With PBE0@PBE, we obtain for La2PbS4 (space group I-42d) a calculated E_gap of 4.0 eV. With PET-OMAD-S (machine-learned potential), we obtain for Hf3NbAlSi3 (space group Pm) a G_VRH of 85.25 GPa and an isotropic Young's modulus in the Voigt–Reuss–Hill (VRH) scheme of 213.4 GPa. Calculations on MgRuAs2 (space group R3m) with PET-OMat-S (machine-learned potential) yield a ΔHf of 0.1 eV atom⁻¹. With LAK, we obtain for Ac3Ge (space group P63/mmc) a calculated E_gap of 0.0 eV. Calculations on HfNiGe2Si2 (space group C2) with PW91 yield an electronic density of states near the Fermi level (within about 0.2 eV) of 0.495 states/eV per atom. With SevenNet-l3i5+D3(BJ) (machine-learned potential), we obtain for CaZrO3 (space group P3m1) (+1% biaxial strain in the (0001) plane) a mean atomic volume of 13 Å^3/atom. As measured, unstrained CaZrO3 (Pm-3m) has a volume of 12.99 Å³/atom (diffraction). With MACE-MPA-0+D3(BJ) (machine-learned potential), we obtain for InGaAl2Sb4 (space group P-4m2) a mean atomic volume of 30 Å^3/atom. Calculations on BaSrHf2O6 (space group Imm2) (at 10 GPa) with HSE06+D3(BJ)-ATM yield a calculated smallest valence-to-conduction band gap at the same k-point of 5.652 eV. Calculations on TiO2 (titanium dioxide) (space group P6222) with r²SCAN yield a static relative permittivity of 8. As measured, TiO2 (phase not stated) has a static permittivity of 104 (ceramic, 298 K, at 100 MHz). Calculations on Zr2Ni2GeSi3 (space group Pm) with LAK yield a mean atomic volume of 16 Å^3/atom. With BLYP, we obtain for rocksalt hafnium nitride (space group Fm-3m) a ΔHf of -1.6 eV atom⁻¹. Experimentally, HfN (Fm-3m) has a formation enthalpy of -88.24 kcal/mol (cubic). With PBEsol, we obtain for ScAl4BN6 (space group P3m1) a conduction-band effective mass of 0.75 m₀. Calculations on SnS2 (tin disulfide) (space group Fd-3m) ([110] axis strained uniaxially by +1%) with r²SCAN yield a mean atomic volume of 24 Å^3/atom. With SCAN, we obtain for Ba2HfZrO6 (space group P4/mmm) (ε_biax = -0.8% in the (110) plane) (remark: doubtful) a directionally averaged hole effective mass (harmonic mean) of 1.261 m₀. With WC, we obtain for a 2D form of FeS (iron(II) sulfide) a work function φ of 4.9 eV. With vdW-DF-cx, we obtain for AuIn2 (space group R3m) (remark: doubtful: it includes the strain energy of another functional's geometry) a ΔHf of 0.0 eV atom⁻¹. Experimentally, AuIn2 (Fm-3m) has a formation enthalpy of -18 kcal/mol (298.15 K). With SevenNet-0 (machine-learned potential), we obtain for WMo2N3 (space group P-3m1) (remark: without LO-TO splitting) a highest Γ-point phonon frequency of 710 cm-1. With PBE, we obtain for CdHgZnSe3 (space group P3m1) a mean atomic volume of 28 Å^3/atom. Calculations on Li2SnWSe6 (space group R3) (on the lattice of Li2SnWS6) with rSCAN yield an electronic density of states near the Fermi level (within about 0.2 eV) of 0.238 states/eV per atom. With PBE, we obtain for FeSi-type manganese monosilicide an electronic density of states near the Fermi level (within about 0.2 eV) of 0.611 states/eV per atom, a spin polarisation near the Fermi level of -53.76 % and a largest single-site spin moment (m_max) of 1.037 Bohr magnetons. When MnSi (P213) is measured, the ordered moment is 0.4 μB (B20, for Mn, approximate, low-temperature helical phase). Calculations on CdP4 (space group P21/c) (+2.25% uniaxial strain along [001]) with PBE yield a calculated smallest valence-to-conduction band gap at the same k-point of 0.631 eV. In the lab, unstrained CdP4 (P21/c) shows a band gap of 0.91 eV. With MACE-MPA-0 (machine-learned potential), we obtain for Al2Co (space group I4/mmm) a bulk modulus B0 of 156 GPa. With PBE, we obtain for zinc-blende InP (space group F-43m) a G_VRH of 30.95 GPa, an isotropic Young's modulus in the Voigt–Reuss–Hill (VRH) scheme of 79.08 GPa, a C11 of 86.31 GPa, a C12 of 45.65 GPa and a C44 of 41.03 GPa. In the lab, InP (F-43m) shows a shear modulus of 33 GPa, a Young's modulus of 92 GPa (zincblende, single crystal, 300 K, any direction within (111) plane, derived from measured elastic constants, ultrasound velocity), a C11 of 101.1 GPa (298 K), a C12 of 57.6 GPa (single crystal, 298 K) and a C44 of 46 GPa (cubic ZnS structure). Calculations on LaMn2NbO6 (space group Pc) with PBE+U yield a unit cell dimension a of 5.533 Å, a unit-cell parameter b of 5.752 Å, a length of lattice vector c of 9.765 Å and a β angle of the conventional unit cell of 124.3 °. Calculations on B-phase vanadium dioxide (ε_biax = +2% in the (100) plane) with HSE06 (remark: doubtful: the cells may be in different spin or electronic states, so their differences needn't come from the stated change) yield a largest single-site spin moment (m_max) of 0.832 Bohr magnetons. With PBEsol, we obtain for Ag2PdSn (space group Pmmn) (constrained to the Ag2NiSn lattice) an average nearest-neighbor distance of 2.734 Å and an average Pd-site bond length (12 nearest neighbors) of 2.842 Å. With PBEsol, we obtain for Mn2NiSSe2 (space group P3m1) a mean atomic volume of 16 Å^3/atom. With PET-OMat-S (machine-learned potential), we obtain for In3GaPAs3 (space group R3m) a ΔHf of -0.2 eV atom⁻¹. Calculations on Ti5Nb2N7 (space group C2/m) (C2/m order with 33% unlike pairs) with PET-OMat-S (machine-learned potential) yield a ΔHf of -1.5 eV atom⁻¹. With PBE, we obtain for monoclinic barium bismuthate (space group C2/m) a unit cell dimension a of 10.74 Å, a unit-cell parameter b of 6.216 Å, a length of lattice vector c of 6.262 Å, a ρ_calc of 7.672 g/cm³, an average nearest-neighbor distance of 2.287 Å and a β angle of the conventional unit cell of 125.3 °. As measured, it has a = 6.182, b = 6.136, c = 8.663 Å (monoclinic distorted perovskite, ceramic, 300 K, X-ray powder diffraction, on the paper's own axes). As measured, BaBiO3 (orthorhombic) has a density of 7.88 g/cm³. Calculations on SnWO5 (space group Amm2) with r²SCAN yield a ΔHf of -1.9 eV atom⁻¹. Calculations on ordered CuCl0.25I0.75 (space group Cm) (sheared by +3.6% between the [001] and [010] axes) with GFN1-xTB (tight binding) yield a conduction-band effective mass of 0.23 m₀.